C3H5NS2 (space group P-1, triclinic); rVV10; formation enthalpy -0.13 eV/atom
AuBa4CuSb2 (space group P4/mmm, tetragonal); PET-OMat-S (machine-learned potential); B0 29 GPa
LuN4Ti3 (space group P6_3/mmc, hexagonal); MACE-MPA-0 (machine-learned potential); lowest zone-center optical phonon frequency (negative if imaginary) 67.33 cm-1
tungsten phosphide (space group P6_3/mmc, hexagonal); MS1; atomic volume 17.6 Å3/atom; vs experiment: WP (Pnma): volume = 14.39 Å³/atom (diffraction)
Cr5Re (space group Cmmm, orthorhombic); mBEEF; electronic DOS in a window of about ±0.2 eV centered on the Fermi energy 0.821 states/eV per atom
CrB-type GeY; PET-OMAD-S (machine-learned potential); formation enthalpy -0.98 eV/atom
AgCu6Ni2Sn3 (space group Imm2, orthorhombic), at 20 gigapascals; DFT-r2SCAN; electronic DOS in a window of about ±0.4 eV centered on the Fermi energy 0.334 states/eV per atom
F8GaNb (space group Cmmm, orthorhombic); r2SCAN+D3(BJ); absorption edge at α = 10 μm⁻¹ 5.966 eV; reflectance R at λ = 589 nm 6.249 %; refractive index at a wavelength of 589 nm 1.667; extinction coefficient κ (λ = 589 nm) 0.000; refractive index at a wavelength of 193 nm 2.528; extinction coefficient κ (λ = 193 nm) 0.646